trigonal LaScNi<sub>2</sub>Sn<sub>2</sub> (#164) (under an applied pressure of 1 GPa) was studied in r2SCAN meta-GGA, where its lattice constant a equals 4.432 Å, its lattice constant c equals 7.306 Å, its density equals 7.197 g/cm³, its mean distance to the nearest neighbour equals 2.745 Å, its shortest distance from La to its first shell of neighbours equals 3.319 Å and its longest distance from La to its first shell of neighbours equals 3.653 Å. Within DFT (PBEsol), cubic TaV<sub>4</sub>W (#216) is found to have a Drude plasma energy (mean over directions) of 3.582 eV, a resistivity times mean free path, ρλ (mean over directions) of 19.83 10⁻¹⁶ Ω m², a Poisson's ratio (Hill average) of 0.324, a longitudinal speed of sound in a polycrystal of 5.685 km/s, a transverse speed of sound in a polycrystal of 2.900 km/s and an elastic Debye temperature of 399.4 K. WO2 (Fm-3m) (-0.5% biaxial strain in the (001) plane) was studied in HSE06 hybrid DFT, where its density of states within about 0.2 eV of the Fermi level equals 0.471 states/eV per atom, its mean Fermi velocity equals 2.521 10⁵ m/s, its energy relative to the unstrained cell equals -40.59 meV/atom and its mean in-plane stress, positive in tension equals 11.35 GPa. Within DFT (PBEsol), orthorhombic AlSn<sub>3</sub>Cu<sub>2</sub> (#42) (-1.2% [010] uniaxial strain) is found to have a volume of 19 Å³ per atom. hexagonal ScVB<sub>4</sub> (#191) was studied in LDA (VWN), where its density of states within about 0.2 eV of the Fermi level equals 0.204 states/eV per atom. tetragonal ScGa<sub>2</sub>AlN<sub>4</sub> (#115) (-3% (110) biaxial strain) was studied in PBEsol on HSE06 bands+SOC, where its electron mobility at 300 K (mean over directions) equals 579.7 cm²/(V s), its electron mobility at 300 K (in the strained plane, on average) equals 515.3 cm²/(V s), its electron mobility at 300 K (normal to the strained plane) equals 708.4 cm²/(V s), its hole mobility at 300 K (mean over directions) equals 83.22 cm²/(V s), its hole mobility at 300 K (in the strained plane, on average) equals 85.17 cm²/(V s) and its hole mobility at 300 K (normal to the strained plane) equals 79.34 cm²/(V s). orthorhombic K<sub>4</sub>SiGeP<sub>4</sub> (#23) (-1% [001] uniaxial strain) was studied in HSE06 hybrid DFT, where its calculated band gap equals 1.9 eV. Within HSEsol, orthorhombic CaZn<sub>2</sub>AlSi (#44) is found to have a bulk modulus of 74 GPa. Within evGW@r2SCAN, tetragonal Ba<sub>3</sub>Sc<sub>2</sub>Cu<sub>2</sub>O<sub>5</sub>S<sub>2</sub> (#139) (-1.5% [001] uniaxial strain) is found to have a calculated smallest direct gap of 3.183 eV. In the lab, unstrained Ba3Sc2Cu2O5S2 (I4/mmm) shows a band gap of 3.27 eV (powder, diffuse reflectance). PrAgGa2Al (I-4m2) was studied in PET-OMat-S (machine-learned potential), where its elastic constant C44 equals 50.20 GPa, its Poisson's ratio (Hill average) equals 0.258, its longitudinal speed of sound in a polycrystal equals 4.437 km/s, its transverse speed of sound in a polycrystal equals 2.534 km/s and its elastic Debye temperature equals 307.1 K. Zr2Ir (I4/mcm) (+1.5% shear strain between [100] and [001]) was studied in PET-OMat-S (machine-learned potential), where its energy relative to the unstrained cell equals 0.565 meV/atom and its shear stress equals 0.588 GPa. LaTeCl (P4/nmm) was studied in r2SCAN meta-GGA, where its lowest optical phonon at the zone centre (negative if imaginary) equals 62.74 cm⁻¹, its mean lattice thermal conductivity at 300 K equals 3.428 W/(m K), its lattice thermal conductivity across the c axis at 300 K equals 3.708 W/(m K), its lattice thermal conductivity along the c axis at 300 K equals 2.867 W/(m K) and its mean lattice thermal conductivity at 300 K with a single isotope of each element equals 3.488 W/(m K). tetragonal Ta<sub>5</sub>Pt<sub>2</sub> (#139) was studied in HISS, where its calculated band gap equals 0.0 eV. Within evGW0@PBEsol, rhombohedral indium oxide (#148) is found to have a calculated smallest direct gap of 2.505 eV. Experiment gives In2O3 (bixbyite, Ia-3) a band gap of 2.9 eV. Within r2SCAN meta-GGA, orthorhombic LaSn (#63) is found to have a lowest optical phonon at the zone centre (negative if imaginary) of 72.86 cm⁻¹. Within r2SCAN meta-GGA, GaAl2BSb4 (Amm2) (remark: doubtful: the gap is so narrow that the bands may be crossed or inverted) is found to have a calculated band gap of 0.0 eV. rhombohedral Ag<sub>2</sub>HfCl<sub>6</sub> (#148) was studied in vdW-DF3-opt1, where its hole mass (harmonic mean over directions) equals 1.941 m_e. tetragonal BaSrCa<sub>2</sub>Zn (#123) was studied in DFT (PBEsol), where its resistivity times mean free path, ρλ (in the basal plane) equals 21.18 10⁻¹⁶ Ω m², its resistivity times mean free path, ρλ (along c) equals 21.16 10⁻¹⁶ Ω m², its Poisson's ratio (Hill average) equals 0.283, its longitudinal speed of sound in a polycrystal equals 3.227 km/s, its transverse speed of sound in a polycrystal equals 1.774 km/s and its elastic Debye temperature equals 168.6 K. Within HSE06 hybrid DFT, tetragonal LiBa<sub>4</sub>CuC<sub>2</sub>O<sub>10</sub> (#121) (+0.75% [100] uniaxial strain) is found to have a calculated smallest direct gap of 3.452 eV, an energy relative to the unstrained cell of 0.302 meV/atom and a uniaxial stress, positive in tension of 0.906 GPa. RbYS2 (P-3m1) was studied in DFT (PBEsol), where its volume equals 27 Å³ per atom. Measurements on RbYS2 (R-3m) find a volume of 26.95 Å³/atom (302 K, diffraction). tetragonal dihafnium silicide (#140) (+2.4% (001) biaxial strain) was studied in HSE06 hybrid DFT, where its calculated band gap equals 0.0 eV. Within r2SCAN meta-GGA, rhombohedral In<sub>4</sub>NAs<sub>3</sub> (#160) (-1.6% (0001) biaxial strain) (remark: without LO-TO splitting) is found to have a top optical phonon of 499 cm⁻¹. MnGaGe (P4/nmm) (-1.2% biaxial strain in the (100) plane) was studied in PBEsol+DMFT, where its largest lasting moment of a d shell in the paramagnet equals 2.284 μB and its largest instantaneous moment of a d shell equals 2.820 μB. Within HSE06 hybrid DFT, cubic LiZnGe (#216) is found to have an energy of formation of 0.1 eV per atom. D03 triiron aluminide (+1% (001) biaxial strain) was studied in r2SCAN meta-GGA, where its density of states within about 0.2 eV of the Fermi level equals 0.678 states/eV per atom, its mean Fermi velocity equals 3.864 10⁵ m/s, its spin polarisation near the Fermi level equals -50.12 %, its largest spin moment on one atom equals 2.632 μB, its energy relative to the unstrained cell equals -7.131 meV/atom and its mean in-plane stress, positive in tension equals -4.317 GPa. Experimentally, unstrained Fe3Al (Fm-3m) has an ordered moment of 1.46 μB (for Fe, Fe II site, average). orthorhombic MnAlSn (#62) (+1.6% (001) biaxial strain) was studied in r2SCAN meta-GGA, where its volume equals 16 Å³ per atom. Within HISS, rhombohedral Ag<sub>2</sub>NiO<sub>2</sub> (#166) (remark: doubtful: it relaxed to a cell whose proportions differ from the given one's by over 8%) is found to have a density of states within about 0.2 eV of the Fermi level of 0.264 states/eV per atom, a spin polarisation near the Fermi level of 75.02 % and a largest spin moment on one atom of 1.623 μB. tetragonal NbZnPt<sub>2</sub> (#123) was studied in DFT (PBEsol), where its energy of formation equals -0.4 eV per atom. tetragonal ZnNi<sub>2</sub>In (#123) was studied in SevenNet-0 (machine-learned potential), where its energy of formation equals -0.2 eV per atom. Within SOGGA, tetragonal TiPtZn (#99) is found to have a density of states within about 0.2 eV of the Fermi level of 0.798 states/eV per atom. Within PET-MAD-S 1.6+D3(BJ) (machine-learned potential), Mg2Cd4ZnTe7 (R3m) is found to have an elastic constant C44 of 11.43 GPa, a Poisson's ratio (Hill average) of 0.350, a longitudinal speed of sound in a polycrystal of 3.336 km/s, a transverse speed of sound in a polycrystal of 1.604 km/s and an elastic Debye temperature of 167.2 K. rhombohedral K<sub>3</sub>Ag<sub>3</sub>BiP (#160) was studied in DFT (PBEsol) (remark: doubtful), where its mean electronic relative permittivity equals 9.004 and its long-wavelength refractive index (mean over directions) equals 3.001.